orthorhombic AlN3Sc2 (space group Immm), at 10 gigapascals by evGW@r2SCAN -> computed minimum vertical band gap 3.136 eV
rhombohedral ZrS2 (zirconium(IV) sulfide) (space group R-3m) by r2SCAN0 -> computed minimum vertical band gap 3.397 eV
Al2SiSe (space group I-42d), on the lattice of Al2SiTe by DFT-LDA -> computed minimum vertical band gap 1.242 eV
IrN2 (space group P21/c), +1.5% uniaxial strain along [100], other dimensions held by hybrid DFT (HSE06) -> computed minimum vertical band gap 1.810 eV, strain energy per atom 5.296 meV per atom, longitudinal stress in uniaxial tension (+) or compression (−) 12.38 GPa
monoclinic Al3In4P6Sb (space group Cm) by r2SCAN+D3(BJ)-ATM -> computed minimum vertical band gap 1.485 eV
tetragonal Au2CdSiTe4 (space group I-42m) by HSE12s -> computed minimum vertical band gap 0.444 eV
orthorhombic MgTe2 (magnesium ditelluride) (space group Pnnm) by hybrid DFT (HSE06) -> computed minimum vertical band gap 1.471 eV
Pb3CdSnS5 (space group R3m), +0.5% uniaxial strain along [0001] by hybrid DFT (HSE06) -> computed minimum vertical band gap 0.787 eV, strain energy per atom 0.119 meV per atom, longitudinal stress in uniaxial tension (+) or compression (−) 0.314 GPa
monoclinic Bi2O2S3Sr2 (space group C2/m) by DD-r2SCANH+SOC -> computed minimum vertical band gap 2.020 eV
tetragonal AsGa2InP2 (space group I-4m2), at 1 gigapascals by DFT (r2SCAN) -> computed minimum vertical band gap 1.245 eV
chalcopyrite silver aluminium selenide (space group I-42d), -2% uniaxial deformation along [100] by PBEsol+D3(BJ) -> computed minimum vertical band gap 1.118 eV [lab value: unstrained AgAlSe2 (chalcopyrite, I-42d): band gap 2.55 eV]
rhombohedral AsIRa2 (space group R-3m), -3% uniaxial deformation along [11-20] by r2SCAN+D3(BJ) -> computed minimum vertical band gap 1.398 eV
orthorhombic AgGaSeTe (space group I2_12_12_1), at the lattice parameters of AgAlSeTe by mTASK -> computed minimum vertical band gap 1.380 eV
monoclinic Sr2V2O7 (strontium pyrovanadate) (space group C2/m), at the lattice parameters of Ba2V2O7 by LAK -> computed minimum vertical band gap 3.820 eV [lab value: unstrained Sr2V2O7 (P-1): band gap 2.97 eV (powder, UV-visible absorption edge)]
tetragonal ordered Mg0.5Zn0.5O (space group P4/mmm), +1% uniaxial deformation along [110] by hybrid DFT (HSE06) -> computed minimum vertical band gap 4.607 eV [lab value: Mg0.5Zn0.5O (alloy, P63mc): band gap 4.5 eV (film)]
triclinic Al2CaMg2Se6 (space group P1) by hybrid DFT (HSE06) -> computed minimum vertical band gap 2.901 eV
rhombohedral Cl6InScTl2 (space group R3), +1.5% uniaxial deformation along [1-100] by hybrid DFT (HSE06) -> computed minimum vertical band gap 3.736 eV
tetragonal BaGa2Se4 (space group I4/m) by DFT-LDA -> computed minimum vertical band gap 2.273 eV
half-Heusler lithium zinc phosphide by ωB97X -> computed minimum vertical band gap 7.121 eV
Rb3LaI6 (space group C2/m) by DD-RSH-CAM -> computed minimum vertical band gap 6.080 eV
chalcopyrite-type zinc silicon phosphide, -2% uniaxial deformation along [110] by AM05 -> computed minimum vertical band gap 1.259 eV [lab value: unstrained ZnSiP2 (I-42d): smallest direct gap 2.96 eV (300 K, electroreflectance)]
rhombohedral AlIn5N6 (space group R3) by PBEsol+D3(BJ) -> computed minimum vertical band gap 0.279 eV
orthorhombic BTe (space group Fmm2) by HSE06+D3 -> computed minimum vertical band gap 3.165 eV
orthorhombic AgNaS (space group Cmme) by DD-RSH-CAM -> computed minimum vertical band gap 4.373 eV